With r²SCAN, we obtain for Cs3PaO4 (C2) a net magnetic moment μ of 0.00 Bohr magnetons per atom. Calculations on Fe11Co3Ir2 (P4/mmm) with r²SCAN yield a cell volume per atom of 12.1 Å³ per atom. Calculations on Ba3Ir4Cd4 (I-43m) with r²SCAN yield a cell volume per atom of 25.9 Å³ per atom. With r2SCAN+rVV10, we obtain for HSI (P2_1) a formation energy per atom of 0.00 eV per atom. Calculations on PtGa2I8 (C2/m) with rev-vdW-DF2 yield a net magnetic moment μ of 0.00 Bohr magnetons per atom. With r²SCAN, we obtain for KMn2FeS4 (P2/c) a ρ_calc of 2.69 g/cm³, an energy relative to the most stable decomposition products of 60 meV/atom and a cohesive energy Ec of 3.99 eV per atom. Calculations on KPdS2 (C2/m) with r²SCAN yield a formation energy per atom of -0.81 eV per atom. Calculations on HfFe5 (R-3m) with r²SCAN yield a calculated band-gap energy of 0.00 eV. With r²SCAN, we obtain for Ba3ZnO4 (R-3c) a net magnetic moment μ of 0.00 Bohr magnetons per atom. With r²SCAN, we obtain for Li4CuCl5 (C2/m) a cell volume per atom of 18.0 Å³ per atom. With HSE06, we obtain for Au2O3 (Fdd2) a cell volume per atom of 13.3 Å³ per atom. In experiments on Au2O3 (Fdd2), the volume is 12.95 Å³/atom (diffraction). Calculations on Mn3(BO3)2 (Cc) with r2SCAN+U yield a formation energy per atom of -2.34 eV per atom. With r²SCAN, we obtain for CaGeN2 (Pna2_1) a ρ_calc of 4.31 g/cm³, an energy relative to the most stable decomposition products of 9 meV/atom and a cohesive energy Ec of 4.68 eV per atom. Calculations on NaYSi2O6 (P21/c) with G₀W₀@r2SCAN yield a calculated difference between the direct and fundamental G0W0 band gaps without excitonic effects of 0.00 eV. Calculations on U2PtC2 (I4/mmm) with r²SCAN yield a ρ_calc of 14.55 g/cm³, an energy relative to the most stable decomposition products of 0 meV/atom, a cohesive energy Ec of 6.86 eV per atom and a density of states at the Fermi energy of 0.63 per eV per atom. With r²SCAN, we obtain for TaV2CAs (Cmcm) a net magnetic moment μ of 0.00 Bohr magnetons per atom. With r2SCAN+rVV10, we obtain for Rb3NbSe2S2 (Fmm2) a net magnetic moment μ of 0.00 Bohr magnetons per atom. With r²SCAN, we obtain for TiTaNi4 (P4/mmm) a ρ_calc of 10.21 g/cm³, an energy relative to the most stable decomposition products of 56 meV/atom, a cohesive energy Ec of 5.56 eV per atom and a density of states at the Fermi energy of 0.41 per eV per atom. Calculations on Li3SbO4 (P-1) with HSE06 yield a calculated direct band gap of 3.73 eV. With PBE, we obtain for Be2TiN2 (P63/mmc) a net magnetic moment μ of 0.00 Bohr magnetons per atom. With r²SCAN, we obtain for NaCaGaH6 (Pc) (spin-paired calculation) a cell volume per atom of 11.3 Å³ per atom. Calculations on RbCdTl2P3 (P42/mmc) with r²SCAN yield a net magnetic moment μ of 0.00 Bohr magnetons per atom. With r²SCAN, we obtain for YAl2 (Fd-3m) a cell volume per atom of 20.2 Å³ per atom. With HSE06, we obtain for NaRuP3 (P2_13) a calculated direct band gap of 1.87 eV. Calculations on Li2MgF4 (Imma) with r2SCAN+U yield a cell volume per atom of 10.0 Å³ per atom. Calculations on CsSbSe2 (P2_1/c) (gap: HSE06, wavelength: 589, thickness: 500) with r2SCAN+rVV10 yield a calculated Kane energy at the minimum direct band gap of 0.00 eV. With r2SCAN+U, we obtain for NaCo2As3O10 (P-1) a cell volume per atom of 12.5 Å³ per atom. Experimentally, it has a volume of 12.44 Å³/atom (298 K, diffraction). With r2SCAN+rVV10, we obtain for KMnHS (Cc) a ρ_calc of 2.62 g/cm³, an energy relative to the most stable decomposition products of 81 meV/atom and a cohesive energy Ec of 3.24 eV per atom. Calculations on LiSbF6 (R-3) with PBE yield a calculated band-gap energy of 4.89 eV. With PBE, we obtain for W9P (Pmm2) a ρ_calc of 17.65 g/cm³, an energy relative to the most stable decomposition products of 33 meV/atom, a cohesive energy Ec of 7.95 eV per atom and a density of states at the Fermi energy of 0.44 per eV per atom. Calculations on BaC2O4·H2O (C2/m) with PBE yield a cell volume per atom of 12.2 Å³ per atom. Measurements on BaC2O4·H2O (C2/m) find a volume of 11.55 Å³/atom (293 K, diffraction). With a fit to the RPA's screening (on r2SCAN's bands), we obtain for BeCO3 (P3121) an inverse range of the dielectric screening of 1.50 Å⁻¹.